{"formula": "Sn5SiO12", "sg": "Cm, monoclinic", "xc": "DD-r2SCANH", "theoretical VBM–CBM gap [eV]": 4.84}
{"formula": "Mg3ZnSeTe3", "sg": "Pm, monoclinic", "xc": "r²SCAN", "theoretical VBM–CBM gap [eV]": 2.03}
{"formula": "InN", "sg": "P6_3/mmc, hexagonal", "xc": "HSE12", "theoretical VBM–CBM gap [eV]": 0.79, "measured": "InN (wurtzite, P63mc): band gap 0.69 eV (0 K)"}
{"formula": "ZrSn3S8", "sg": "R-3m", "case": "on the lattice of ZrSn3Se8", "xc": "sX-LDA", "theoretical VBM–CBM gap [eV]": 1.01}
{"formula": "Ti2NbC", "sg": "C2/m, monoclinic", "xc": "HISS", "theoretical VBM–CBM gap [eV]": 0.00}
{"formula": "Sr3AuN", "sg": "Pm-3m", "xc": "HSE", "theoretical VBM–CBM gap [eV]": 0.00}
{"formula": "CdI2-type HfSe2", "case": "uniaxial [0001] strain of -1%", "xc": "rev-vdW-DF2", "theoretical VBM–CBM gap [eV]": 0.30, "measured": "HfSe2 (P-3m1): band gap 1.13 eV (n-type)"}
{"formula": "CaZrO3", "sg": "Cmcm, orthorhombic", "xc": "HISS+SOC", "theoretical VBM–CBM gap [eV]": 5.47}
{"formula": "Cs2TiSe3", "sg": "Cmcm, orthorhombic", "case": "at the lattice parameters of Cs2ZrSe3", "xc": "DD-r2SCANH", "theoretical VBM–CBM gap [eV]": 2.88}
{"formula": "HoCo3B2", "sg": "P6/mmm, hexagonal", "xc": "GGA-PBEsol", "theoretical VBM–CBM gap [eV]": 0.00}
{"formula": "SrCa4Bi2O2", "sg": "Pmm2, orthorhombic", "xc": "MS2", "theoretical VBM–CBM gap [eV]": 0.67}
{"formula": "GaBP2", "sg": "R3m, rhombohedral", "xc": "HSE", "theoretical VBM–CBM gap [eV]": 1.18}
{"formula": "CaCd2Zn2Te5", "sg": "R3m, rhombohedral", "case": "uniaxial [0001] strain of +1.5%", "xc": "HSE", "theoretical VBM–CBM gap [eV]": 1.53}
{"formula": "CdBi4Sb4Se", "sg": "R3m, rhombohedral", "xc": "HSE", "remark": "doubtful", "theoretical VBM–CBM gap [eV]": 0.34}
{"formula": "FeC2N2S2", "sg": "C2/m", "xc": "PBEsol+DMFT", "remark": "not the ground state", "theoretical VBM–CBM gap [eV]": 2.02, "measured": "band gap 3.2 eV (powder, diffuse reflectance)"}
{"formula": "PbMg2CdZn2Se6", "sg": "Cm", "xc": "GW (G0W0 from r2SCAN)", "theoretical VBM–CBM gap [eV]": 2.64}